{"formula": "AgZr₂C", "sg": "No. 194", "case": "+1% biaxial strain in the (0001) plane", "xc": "PBE", "DOS near EF (about ±0.2 eV) [states/eV per atom]": 0.880}
{"formula": "B1 zirconium(III) nitride", "xc": "PBEsol", "bulk modulus B0 [GPa]": 272, "expt.": "bulk modulus = 216 GPa (single crystal, from measured single-crystal elastic constants)"}
{"formula": "ZrHfCN", "sg": "No. 123", "xc": "PBE", "θD^el [K]": 612.5}
{"formula": "zinc-blende aluminium antimonide", "xc": "MS2", "calculated band gap [eV]": 1.5, "expt.": "band gap = 1.58 eV (indirect)"}
{"formula": "Ba₂Mn₂Sb₃Bi", "sg": "No. 71", "case": "+1.5% biaxial strain in the (001) plane", "xc": "PET-OMat-S (machine-learned potential)", "atomic volume [Å³ per atom]": 32}
{"formula": "FeMnSc₂O₆", "sg": "No. 225", "xc": "r2SCAN", "DOS near EF (about ±0.2 eV) [states/eV per atom]": 0.309, "spin polarization near EF [%]": -80.09, "largest local magnetic moment (spin contribution) [μB]": 3.628}
{"formula": "RuMnCoSi", "sg": "F-43m", "xc": "PBEsol", "net magnetic moment μ [μB per atom]": 1.0, "expt.": "RuMnCoSi (alloy, Fm-3m): saturation moment per atom = 0.98 μB (3 K, vibrating sample magnetometry)"}
{"formula": "cubic boron monophosphide", "xc": "LDA", "atomic volume [Å³ per atom]": 11, "expt.": "volume = 11.68 Å³/atom (diffraction)"}
{"formula": "NbBiLi₂O₆", "sg": "No. 146", "case": "-0.5% biaxial strain in the (0001) plane", "xc": "PBEsol", "strain energy Es [meV atom⁻¹]": 0.481, "mean biaxial stress (tension positive) [GPa]": -1.049}
{"formula": "MoCr₆Sr₄O₁₆", "sg": "No. 5", "xc": "PBE+U", "cell parameter a [Å]": 13.76, "b-axis length [Å]": 10.26, "cell parameter along the c axis [Å]": 9.749, "β (conventional cell) [deg]": 134.8}
{"formula": "SiO2", "sg": "P6222", "case": "+2% biaxial strain in the (11-20) plane", "xc": "r2SCAN+D4", "electron effective mass [m0]": 0.52, "expt.": "SiO2 (amorphous): electron mass = 0.5 m_e (film, tunnelling effective mass, thermally grown thin oxide, Fowler-Nordheim tunnelling)"}
{"formula": "CuAl", "sg": "No. 187", "case": "+2.4% biaxial strain in the (0001) plane, other dimensions held", "xc": "PBEsol+D3(BJ)-ATM", "remark": "without LO-TO splitting", "top zone-centre optical mode [1/cm]": 312}
{"formula": "TiZrHf₂O₈", "sg": "No. 3", "xc": "MACE-MPA-0 (machine-learned potential)", "heat of formation [eV/atom]": -3.5}
{"formula": "Al₂TeO₆", "sg": "No. 136", "xc": "MACE-MPA-0 (machine-learned potential)", "lowest optical phonon frequency at Γ (imaginary shown as negative) [1/cm]": 139.0}
{"formula": "GaSc₂N₃", "sg": "No. 164", "case": "-2.4% uniaxial strain along [11-20]", "xc": "PET-MAD-S 1.6 (machine-learned potential)", "atomic volume [Å³ per atom]": 11}
{"formula": "Sn₄Os₂GdTb", "sg": "No. 71", "xc": "PBE+U", "atomic volume [Å³ per atom]": 24}